Calculations on VMo2SiC4 (P3m1) with PBEsol (remark: doubtful: two programs disagree under PBEsol) yield a stiffness matrix element C11 of 340.0 GPa and a stiffness matrix element C12 of 234.2 GPa.
With PBEsol, we obtain for Ca4Sn2Se7S (Pm) a cell volume per atom of 25.1 A^3/atom.
Calculations on Pb5Si2C (Cmm2) with HSE06 yield a frequency of the lowest Γ-point optical mode (negative values denote imaginary frequencies) of 10.52 cm^-1.
With r2SCAN, we obtain for tetragonal AgCuIn2S4 (#121) a cell volume per atom of 22.8 A^3/atom.
With Tersoff (force field), we obtain for hexagonal BeO (#176) an energy relative to the P42/mnm phase of 243.6 meV atom⁻¹.
Calculations on tetragonal Ni2AuSn (#139) with PET-OMat-S (machine-learned potential) yield a Hill shear modulus of 35.14 GPa, an E_VRH of 97.53 GPa, a stiffness matrix element C11 of 162.9 GPa, a stiffness matrix element C12 of 135.4 GPa, a stiffness matrix element C13 of 135.9 GPa and a stiffness matrix element C33 of 161.7 GPa.
Calculations on TiAgB (Cmcm) (+2.4% biaxial strain in the (100) plane, other dimensions held) with r2SCAN (remark: without LO-TO splitting) yield a highest-frequency Γ mode without LO–TO splitting of 775 cm^-1.
Calculations on tetragonal SrPt2In2 (#139) with HSEsol (remark: without LO-TO splitting) yield a highest-frequency Γ mode without LO–TO splitting of 168 cm^-1.
Calculations on Rb (I4/mmm) with BEEF-vdW yield a cell volume per atom of 93.8 A^3/atom. Experimentally, Rb (Im-3m) has a volume of 88.37 Å³/atom (77 K, diffraction).
With PBEsol, we obtain for BaGa2B2O7 (R32) an electron band mass of 0.57 m₀.
With HSE06, we obtain for trigonal GaB3As3Bi (#156) a theoretical band gap Eg of 0.49 eV.
With PBEsol, we obtain for tetragonal Al2TeSe4 (#87) (-3% axial strain along [110] at fixed cross-section) a frequency of the lowest Γ-point optical mode (negative values denote imaginary frequencies) of 93.09 cm^-1, a mean clamped-ion dielectric constant of 10.08 and a static refractive index n(0) averaged over directions of 3.175.
Calculations on rhombohedral Ga3Al2As5 (#160) with PBEsol yield a theoretical band gap Eg of 0.76 eV. When Al0.40Ga0.60As (alloy, F-43m) is measured, the band gap is 1.92 eV (film, 296 K, band-edge photoluminescence peak energy, composition by AES).
Calculations on orthorhombic Ti2NbCo6Ga3 (#71) with r2SCAN yield an avg. distance from Nb to its 8 NNs of 2.538 Å.
Calculations on 2H-WTe2 (-1% [0001] uniaxial strain) with r2SCAN+rVV10 yield a theoretical band gap Eg of 0.94 eV. Measurements on WTe2 (1T' monolayer, Pmn21) find a band gap of 0.06 eV (monolayer, film, ARPES).
Calculations on orthorhombic YInSe2 (#38) with r2SCAN+SOC (remark: doubtful: the gap is so narrow that the bands may be inverted) yield an electron band mass of 0.14 m₀.